β-aluminum titanate in Cmcm, No. 63, P dopant on an Al site, 1/12 substitution by DD-PBE0 (remark: doubtful) → calculated max. energy gap near EF 3.413 eV
Hf3PtS8 in P-3m1 by vdW-DF-cx → calculated max. energy gap near EF 0.759 eV, calculated E_LUMO − E_HOMO 0.759 eV
NaMoTl2F6 in Fm-3m, Sn substituting for Tl, 1 in 8 by PBEsol0 (remark: doubtful: the moment doesn't fit the electron count, so bands are partly filled on this k-mesh) → calculated max. energy gap near EF 2.573 eV, calculated E_LUMO − E_HOMO 0.000 eV, total spin moment per cell 11.75 Bohr magnetons, max. atomic spin moment ms 1.958 Bohr magnetons
columbite titanium dioxide, Y dopant on a Ti site, 1/8 substitution by DFT-HSE06 → calculated max. energy gap near EF 2.809 eV, calculated E_LUMO − E_HOMO 0.799 eV, total spin moment per cell 1 Bohr magnetons, max. atomic spin moment ms 0.425 Bohr magnetons; vs measured: TiO2 (Pbcn): band gap 3.18 eV (powder, nanostructure, valence-loss EELS and UV-VIS diffuse reflectance)
Y3Sc2InN6 in Cm by DFT-HSE06 → calculated max. energy gap near EF 1.615 eV, calculated E_LUMO − E_HOMO 1.615 eV
Ti2Sn3S6Se4 in P3m1, No. 156, neutral S vacancy defect (site 2 of 6), 45-atom simulation cell by HSE06+D3(BJ) → calculated max. energy gap near EF 0.254 eV, calculated E_LUMO − E_HOMO 0.000 eV, max. atomic spin moment ms 0.599 Bohr magnetons
AgCrTiS4 in P2/m, No. 10 by DFT-HSE06 → calculated max. energy gap near EF 0.954 eV, calculated E_LUMO − E_HOMO 0.954 eV, max. atomic spin moment ms 2.919 Bohr magnetons
Cd5HgSe6 in P31m, No. 157, Zn dopant on a Cd site (site 2 of 2), 1/15 substitution by DFT-HSE06 → calculated max. energy gap near EF 1.327 eV, calculated E_LUMO − E_HOMO 1.327 eV
CsZnAs in P-6m2, No. 187, neutral Zn vacancy defect, 36-atom simulation cell by DFT-HSE06 (remark: doubtful) → calculated max. energy gap near EF 0.549 eV, total spin moment per cell 2 Bohr magnetons
RbMgCl3 (rubidium magnesium chloride) in Pm-3m, No. 221, Pb dopant on a Mg site, 1/7 substitution by HISS → calculated max. energy gap near EF 6.064 eV, calculated E_LUMO − E_HOMO 6.064 eV
Cs3As (cesium arsenide) in P63cm, No. 185, neutral Cs vacancy defect (next to 3 As and 9 Cs), 24-atom simulation cell by DFT-HSE06 → calculated max. energy gap near EF 0.566 eV, calculated E_LUMO − E_HOMO 0.000 eV
In6PAs5 in R3, No. 146 by DFT-HSE06 → calculated max. energy gap near EF 0.585 eV, calculated E_LUMO − E_HOMO 0.585 eV
germanium-III by PBEsol0 → calculated max. energy gap near EF 1.682 eV, calculated E_LUMO − E_HOMO 1.682 eV
Al2O3 in Pbcn, P substituting for O (site 1 of 2), 1 in 24 by DFT-PBEsol → calculated max. energy gap near EF 2.284 eV, calculated E_LUMO − E_HOMO 0.499 eV; vs measured: undoped Al2O3 (α, R-3c): band gap 8.8 eV (300 K)
InAsO4 (indium arsenate) in I41/amd, No. 141 by DFT-HSE06 → calculated max. energy gap near EF 3.747 eV, calculated E_LUMO − E_HOMO 3.747 eV
Ag2GaBSe4 in I-4, No. 82 by PBEsol+D3(BJ) → calculated max. energy gap near EF 0.774 eV, calculated E_LUMO − E_HOMO 0.774 eV